{"compound": "Sr₄As₂ClBr", "space_group": "No. 65", "system": "ordered, space group P2/m, 62% unlike pairs", "method": "HSEsol", "calculated E_g [eV]": 0.52}
{"compound": "ZrMnGe", "space_group": "No. 189", "method": "DFT (PBEsol)", "calculated E_g [eV]": 0.00}
{"compound": "ZnCu₂Al₃", "space_group": "No. 123", "method": "DFT (PBEsol)", "calculated E_g [eV]": 0.00}
{"compound": "Pt3Mn4", "space_group": "R3", "system": "at 20 GPa", "method": "HSE06 hybrid DFT", "remark": "not the ground state", "calculated E_g [eV]": 0.00}
{"compound": "RbSbTe2", "space_group": "R3m", "method": "HSE06 hybrid DFT", "calculated E_g [eV]": 1.05}
{"compound": "SnGe₃Pb₆", "space_group": "No. 119", "system": "-3% (001) biaxial strain", "method": "DFT (PBEsol)", "calculated E_g [eV]": 0.00}
{"compound": "CuScTe₂", "space_group": "No. 6", "system": "at the lattice parameters of CuAlTe₂", "method": "HSE06+D3(BJ)", "calculated E_g [eV]": 1.71}
{"compound": "tetradymite-type Sb₂SeTe₂", "space_group": "No. 166", "system": "+5.4% shear deformation between [11̄00] and [0001]", "method": "M05", "calculated E_g [eV]": 1.08, "measured": "unstrained Sb2SeTe2 (R-3m): band gap = 0.34 eV (296 K, optical transmission)"}
{"compound": "AgCuCl6", "space_group": "P312", "method": "DFT (PBEsol)", "calculated E_g [eV]": 0.00}
{"compound": "C₁₃H₉NSe", "space_group": "No. 19", "system": "at 2 gigapascals", "method": "HISS", "calculated E_g [eV]": 3.29}
{"compound": "AgIn₈", "space_group": "No. 139", "method": "BLYP", "calculated E_g [eV]": 0.00}
{"compound": "Ga2STe2", "space_group": "C2/m", "method": "HSE06+D3(BJ)", "calculated E_g [eV]": 1.59}
{"compound": "rutile molybdenum dioxide", "space_group": "No. 136", "system": "+1.5% biaxial strain in (110), no Poisson relaxation", "method": "r2SCAN meta-GGA", "calculated E_g [eV]": 0.00}
{"compound": "Sc₃InAl₂N₆", "space_group": "No. 38", "system": "-1.2% [010] uniaxial strain", "method": "DFT (PBEsol)", "calculated E_g [eV]": 0.55}
{"compound": "TiNiGe", "space_group": "No. 189", "system": "at 20 gigapascals", "method": "HSE06 hybrid DFT", "calculated E_g [eV]": 0.00}
{"compound": "SrCuMnGe₂", "space_group": "No. 22", "system": "atomic ordering with I4̄m2 symmetry", "method": "HSE06 hybrid DFT", "calculated E_g [eV]": 0.00}
{"compound": "wurtzite magnesium telluride", "system": "+1.8% shear deformation between [11̄00] and [112̄0]", "method": "TASK", "calculated E_g [eV]": 4.77, "measured": "unstrained MgTe (β, wurtzite, P63mc): band gap = 3.49 eV (direct)"}
{"compound": "C₃H₃N₇O₃", "space_group": "No. 2", "system": "+0.8% (100) biaxial strain", "method": "CAM-B3LYP", "calculated E_g [eV]": 7.50}
{"compound": "In₄Cd₃", "space_group": "No. 166", "system": "at 4.5 gigapascals", "method": "r2SCAN meta-GGA", "calculated E_g [eV]": 0.00}
{"compound": "AgGaSO", "space_group": "No. 1", "system": "ordered, space group P1, 60% unlike pairs", "method": "evGW@r²SCAN", "remark": "doubtful: a label or description may not fit the structure that was computed", "calculated E_g [eV]": 2.11}
{"compound": "BaSe₂Te", "space_group": "No. 113", "method": "HSE06 hybrid DFT", "calculated E_g [eV]": 1.86}
{"compound": "CuBi₂S₃F", "space_group": "No. 11", "system": "-1% [010] uniaxial strain", "method": "r2SCAN meta-GGA", "remark": "doubtful: the gap is so narrow that the bands may be crossed or inverted", "calculated E_g [eV]": 0.11}
{"compound": "TiNb2", "space_group": "Cmcm", "system": "+2% biaxial strain in the (100) plane", "method": "r²SCAN+SOC", "calculated E_g [eV]": 0.00}
{"compound": "BaZrSe3", "space_group": "I4/mcm", "method": "MS-PBEl", "calculated E_g [eV]": 0.90}